First-principles data

SrCa3Ag4 in P3m1 by r²SCAN -> atomic volume 32.7 Å³ per atom
C8H10 in P2_1/c, at 2 GPa by HSE06+D3 -> electron band mass 1.70 mₑ
BaSrGa2F10 in Imm2 by r²SCAN -> ΔEf -3.36 eV/atom
RuCuPtAl in F-43m by SOGGA -> mean Fermi speed 2.582 10⁵ m/s, near-EF spin polarization -12.71 %
SrBi2O4 in C2/m, -1% biaxial strain in the (100) plane by HSE06+D3 -> a-axis length 19.75 Å, lattice parameter b 4.270 Å, c-axis length 6.204 Å, theoretical density 7.271 g/cc, ⟨dNN⟩ 2.119 Å, shortest Bi–neighbor distance in the first coordination shell 2.005 Å [expt.: SrBi2O4 (C2/m): a = 19.301, b = 4.356, c = 6.105 Å (X-ray powder diffraction, on the paper's own axes); unstrained SrBi2O4 (C2/m): density 7.392 g/cm³ (from XRD lattice parameters)]
SrPbHf2O6 in Imm2, -1.5% biaxial strain in the (100) plane by HSE -> atomic volume 13.4 Å³ per atom
La2Ni3MnSi4 in P-4m2, on the lattice of La2Ni3MnGe4 by r²SCAN -> magnetic moment 0.35 μ_B/atom
MgPtGa in P-62m by GGA-PBEsol -> computed band gap Eg 0.00 eV
Pd7Al in Fm-3m by GGA-PBEsol -> electronic density of states near the Fermi level (within about 0.2 eV) 1.327 states/eV per atom, Voigt–Reuss–Hill shear modulus 62.06 GPa, modulus of elasticity (Hill average) 168.7 GPa, single-crystal elastic constant C11 248.1 GPa, single-crystal elastic constant C12 174.8 GPa, single-crystal elastic constant C44 88.32 GPa
Nb2V2C3 in C2/m by r²SCAN -> electronic density of states near the Fermi level (within about 0.2 eV) 0.500 states/eV per atom
Ga7As6Sb in R3m by SevenNet-0 (machine-learned potential) -> Voigt–Reuss–Hill shear modulus 22.94 GPa, modulus of elasticity (Hill average) 60.26 GPa, single-crystal elastic constant C11 88.02 GPa, single-crystal elastic constant C12 38.09 GPa, single-crystal elastic constant C13 34.70 GPa, single-crystal elastic constant C33 92.77 GPa
Ti8Ru3Ag in P4/mmm by r²SCAN -> compression modulus 154 GPa
Pd3Nb2S8 in P-3m1 by PBEsol+DMFT -> largest long-lived d-shell local moment in the paramagnetic state 0.038 Bohr magnetons, largest unscreened (instantaneous) d-shell local moment 1.647 Bohr magnetons
La6As3PSe2 in C2/m by MACE-MPA-0 (machine-learned potential) -> atomic volume 28.9 Å³ per atom
CoCu5 in P2/m, on the lattice of AlCu5 by MACE-MPA-0 (machine-learned potential) -> Voigt–Reuss–Hill shear modulus 39.75 GPa, modulus of elasticity (Hill average) 106.0 GPa, ν (Hill average) 0.334, isotropic aggregate VP 4.350 km/s, transverse acoustic velocity vT in polycrystalline form 2.173 km/s, Debye characteristic temperature from elastic data 313.7 K
Mg4Zn3O7 in R3m, -1.5% biaxial strain in the (11-20) plane by BLYP -> computed band gap Eg 2.71 eV
In6GaP7 in R3 by HSE -> computed band gap Eg 1.56 eV
In3Ga2P3Sb2 in Imm2 by TASK -> computed minimum direct energy gap 0.602 eV
TaFe in Pm-3m, spins tetrahedral by DFT-LDA (remark: doubtful) -> total energy with respect to the ferromagnetically initialised state 45.08 meV per Fe atom
Ir7Al in I4/mmm by MS0 -> electronic density of states near the Fermi level (within about 0.2 eV) 0.739 states/eV per atom
Zn4P6N12S in I-43m, -4.5% uniaxial strain along [111] by r²SCAN -> atomic volume 11.6 Å³ per atom
TaMo3Se3Te5 in P3m1 by r²SCAN -> electronic density of states near the Fermi level (within about 0.4 eV) 0.268 states/eV per atom
Li2MoTe4 in I-42m, at 3 GPa by r2SCAN+rVV10 -> relative volume variation -13.69 %
ZnNiO2 in Pmmm by rigid-ion Morse (force field) -> Voigt–Reuss–Hill shear modulus 115.0 GPa, modulus of elasticity (Hill average) 287.6 GPa, highest Γ-point phonon frequency of the simulation cell 732.1 1/cm, ν (Hill average) 0.250, isotropic aggregate VP 6.974 km/s, transverse acoustic velocity vT in polycrystalline form 4.025 km/s
Fe3CoPdMn in P3m1 by vdW-DF2 -> magnetic moment 2.26 μ_B/atom
Nb4Ga4BiSb3 in I4mm by PET-OMat-S (machine-learned potential) -> minimum optical phonon frequency ω_min at the Γ point (imaginary modes negative) 62.14 1/cm
antiperovskite Ba3SnO in Pm-3m, at 4 GPa by r²SCAN -> a-axis length 5.319 Å, theoretical density 6.033 g/cc, ⟨dNN⟩ 2.880 Å, shortest Sn–neighbor distance in the first coordination shell 3.761 Å, maximum distance from Sn to its first-shell neighbors 3.761 Å, relative volume variation -7.888 % [expt.: Ba3SnO (Pm-3m) at ambient pressure: a = 5.444 Å (single crystal, 295 K, single-crystal XRD)]
CaCu5-type YCo5, -1% uniaxial strain along [11-20] by SevenNet-0 (machine-learned potential) -> atomic volume 13.8 Å³ per atom [expt.: unstrained YCo5 (P6/mmm): volume 13.88 Å³/atom (diffraction)]
Ba2Pt2Pd2P3 in I-4m2 by GGA-PBEsol -> electronic density of states near the Fermi level (within about 0.2 eV) 0.450 states/eV per atom, Voigt–Reuss–Hill shear modulus 45.21 GPa, modulus of elasticity (Hill average) 119.9 GPa, single-crystal elastic constant C11 165.3 GPa, single-crystal elastic constant C12 90.07 GPa, single-crystal elastic constant C13 84.25 GPa
Au3CoIn2 in P3m1 by PET-OMat-S (machine-learned potential) -> atomic volume 18.9 Å³ per atom
Ag2CuPO4 in P1, +0.8% uniaxial strain along [001] by BEEF-vdW -> electron band mass 0.91 mₑ
In2GaAlSb4 in Amm2 by vdW-DF-C09 -> ΔEf -0.07 eV/atom